Computed values

According to HSE06@PBE, lanthanum yttriate (space group No. 156) has a computed band gap E_g of 5.85 eV.
At the PBEsol level, PbSbS2Br (space group No. 12) shows a computed band gap E_g of 1.13 eV.
According to LDA, alpha-quartz SiO2 (space group P3121) (+3% biaxial strain in the (11-20) plane, other dimensions held) has a computed band gap E_g of 5.97 eV. In the lab, unstrained SiO2 (quartz, P3121) shows a band gap of 9.0 eV (approximate).
According to HSE06, AgCuO (space group No. 67) has a computed band gap E_g of 1.57 eV.
At the HSE06@PBE level, 2H-WSe2 (space group P63/mmc) shows a computed band gap E_g of 1.39 eV. When WSe2 (P63/mmc) is measured, the band gap is 1.2 eV (indirect).
At the PBEsol level, MgZnO2 (space group P3m1) (+1.5% uniaxial strain along [11-20]) shows a computed band gap E_g of 1.65 eV. When MgZnO2 (alloy, P63mc) is measured, the band gap is 4.5 eV (film).
At the r2SCAN+rVV10 level, Ti5SiN8 (space group No. 166) shows a computed band gap E_g of 0.68 eV.
At the PBE level, InSb3Se2Te4 (space group No. 6) (in the unit cell of BiSb3Se2Te4) shows a computed band gap E_g of 0.00 eV.
According to PW91, YInN2 (space group No. 123) (ε_[110] = +1%, uniaxial) has a computed band gap E_g of 0.00 eV.
At the LDA (VWN) level, YNbCoAu (space group No. 38) (P = 3 GPa) shows a computed band gap E_g of 0.00 eV.
According to GW (G0W0@PBE), GaBAs2 (space group R3m) (+1% biaxial strain in the (10-10) plane) has a computed band gap E_g of 0.66 eV.
According to WC, a two-dimensional structure of tellurium(I) iodide has a computed band gap E_g of 0.75 eV.
At the GFN1-xTB (tight binding) level, zinc-blende SiGe (space group F-43m) shows a computed band gap E_g of 0.34 eV. When Si0.5Ge0.5 (alloy, amorphous) is measured, the optical gap is 1.45 eV (film, hydrogenated a-Si,Ge:H, about 50 at.% Ge, glow discharge, Tauc plot).
At the HSE06 level, Pb2HfRuO6 (space group P4/mmm) (at 9 GPa) shows a computed band gap E_g of 0.00 eV.
At the HSE06@PBE level, a two-dimensional structure of calcium dichloride shows a computed band gap E_g of 7.60 eV.
At the HSE06@PBE level, Ga4AlP5 (space group No. 8) (under biaxial strain of +1% in the (001) plane) shows a computed band gap E_g of 2.19 eV.
According to revTPSS, divanadium pentoxide (space group No. 65) (in the unit cell of Ta2O5) has a computed band gap E_g of 0.00 eV. Experimentally, unstrained V2O5 (Pmmn) has a band gap of 2.2 eV (indirect).
At the PBE level, a two-dimensional structure of NbReS4 shows a computed band gap E_g of 1.22 eV.
According to PBE+D3, bismuth antimonate (space group No. 65) (ε_[001] = +1.6%, uniaxial) has a computed band gap E_g of 0.43 eV.
According to LDA, PbSn3O4 (space group No. 8) (P = 0.5 GPa) has a computed band gap E_g of 1.15 eV.
According to PBE, MgGd2Ge2 (space group No. 127) (ε_[001] = -0.75%, uniaxial) has a computed band gap E_g of 0.00 eV.
At the r2SCAN+rVV10 level, Li2TaNbO6 (space group No. 148) shows a computed band gap E_g of 3.20 eV.
At the BLYP level, cubic KSF (ε_[001] = -0.8%, uniaxial) shows a computed band gap E_g of 7.29 eV. As measured, unstrained K2SiF6 (Fm-3m) has an optical gap of 9.6 eV (powder, 7.3 K, exciton peak in synchrotron VUV luminescence excitation spectrum).
According to PBE, orthorhombic zinc monoantimonide (space group No. 61) (remark: doubtful: the gap is so narrow that the bands may be crossed or inverted) has a computed band gap E_g of 0.08 eV. In experiments on ZnSb (Pbca), the band gap is 0.5 eV (298 K).
According to r2SCAN, Fe3Ir4Ni2Si3 (space group No. 164) has a computed band gap E_g of 0.00 eV.
According to rSCAN, ZrTa2NbN4 (space group No. 65) (P = 3 GPa) has a computed band gap E_g of 0.00 eV.
According to LAK, cubic BaSnO3 (space group Pm-3m) (-0.75% uniaxial strain along [110]) has a computed band gap E_g of 2.04 eV. Experiment gives unstrained BaSnO3 (cubic perovskite, Pm-3m) a band gap of 2.95 eV (single crystal, optical transmission).
At the PBE level, Na2TiMoO6 (space group No. 146) shows a computed band gap E_g of 2.03 eV.
At the LDA level, InGaO3 (space group No. 155) (under biaxial strain of +2% in the (0001) plane) shows a computed band gap E_g of 1.31 eV. Experimentally, unstrained InGaO3 (β-Ga2O3 type, C2/m) has a band gap of 3.3 eV (approximate).
At the r2SCAN level, Mn2AgAl (space group No. 123) (↑↓↑↓ spin stacking of (100) planes) shows a computed band gap E_g of 0.00 eV.
According to LAK, LiCo3C (space group Pm-3m) has a computed band gap E_g of 0.00 eV.
At the PBE+D3(BJ) level, CdTeMoO6 (space group P-421m) (-1% biaxial strain in the (001) plane) shows a computed band gap E_g of 3.08 eV. Experimentally, unstrained CdTeMoO6 (tetragonal, P-421m) has a band gap of 3.59 eV.